RbAu4In6 (P-6m2): calculated and measured properties

### Volume
| source | value | notes |
|---|---|---|
| PET-OMat-S (machine-learned potential) | 24.59 Å³/atom | calculated |
| SevenNet-l3i5 (machine-learned potential) | 24.8 Å³/atom | calculated |
| GGA-PBE | 24.68 Å³/atom | calculated |
| r²SCAN | 23.6 Å³/atom | calculated |
| GGA-PBEsol | 23.04 Å³/atom | calculated |
| experiment | 23.05 Å³/atom | 293 K, diffraction |

### Lattice constant a
| source | value | notes |
|---|---|---|
| r²SCAN | 8.192 Å | calculated |
| experiment | 8.079 Å | 293 K, X-ray diffraction |

### Lattice constant c
| source | value | notes |
|---|---|---|
| r²SCAN | 4.437 Å | calculated |
| experiment | 4.486 Å | 293 K, diffraction |